Q: What does GGA-PBEsol give for a Cr atom occupying a W lattice site (Cr$_{W}$) (site 3 of 3) in AlTa$_6$W$_5$ (space group C2/m, no. 12) (1 in 10)?
A: The mean density of states in a window of roughly ±0.4 eV centred on E$_F$ is 0.678 states/eV per atom.

Q: What does optB86b-vdW give for C$_8$Hf$_7$Ti (space group C2/m, no. 12)?
A: The mean density of states in a window of roughly ±0.4 eV centred on E$_F$ is 0.149 states/eV per atom.

Task: estimate the LDA result for Sn substituting for Sb in Sc2AsSb (space group P63/mmc) (1 in 8).
Answer: mean density of states in a window of roughly ±0.4 eV centred on E$_F$ 0.333 states/eV per atom

Q: What does LDA give for Al$_6$Ba$_5$ (space group P-6m2, no. 187)?
A: The mean density of states in a window of roughly ±0.4 eV centred on E$_F$ is 0.703 states/eV per atom.

Q: What does r2SCAN+D3(BJ)-ATM give for Pd4CuGaAs (space group P4/mmm)?
A: The mean density of states in a window of roughly ±0.4 eV centred on E$_F$ is 0.403 states/eV per atom.

Task: estimate the r²SCAN result for L12-ordered Fe$_3$Pt.
Answer: mean density of states in a window of roughly ±0.4 eV centred on E$_F$ 0.834 states/eV per atom, spin polarization near the Fermi level -72.25 % and maximum spin magnetic moment on a single atom 2.967 μB
When it is measured, the ordered moment is 2.7 μB (for Fe).

Q: What does HSE12 give for the neutral Si self-interstitial (Si$_{i}$) in Ni$_2$ScSi (space group P6$_3$/mmc, no. 194) (32-atom cell)?
A: The mean density of states in a window of roughly ±0.4 eV centred on E$_F$ is 0.276 states/eV per atom.

Q: What does GGA-PBEsol give for Cu substituting for Co in Mn2CoGa (space group F-43m) (1 in 8) (remark: doubtful)?
A: The mean density of states in a window of roughly ±0.4 eV centred on E$_F$ is 0.564 states/eV per atom, the spin polarization near the Fermi level is 38.23 %, the net spin magnetisation per cell is 14.95 μB and the maximum spin magnetic moment on a single atom is 2.604 μB.

Task: estimate the GGA-PBEsol result for AlHf$_5$Sn$_2$ (space group C2/c, no. 15).
Answer: mean density of states in a window of roughly ±0.4 eV centred on E$_F$ 0.836 states/eV per atom

Task: estimate the LDA+SOC result for a neutral Mg antisite on the Al site (Mg$_{Al}$) (site 1 of 4) in Al$_8$LaMg$_3$ (space group P3, no. 143) (36-atom cell).
Answer: mean density of states in a window of roughly ±0.4 eV centred on E$_F$ 0.440 states/eV per atom

Task: estimate the HSE result for a Sc atom occupying a W lattice site (Sc$_{W}$) (next to 1 S) in NbS$_4$Te$_4$W$_3$ (space group Pm, no. 6) (1 in 6).
Answer: mean density of states in a window of roughly ±0.4 eV centred on E$_F$ 0.370 states/eV per atom

Q: What does LDA give for CaYPd8B2 (space group P-31m)?
A: The mean density of states in a window of roughly ±0.4 eV centred on E$_F$ is 0.302 states/eV per atom.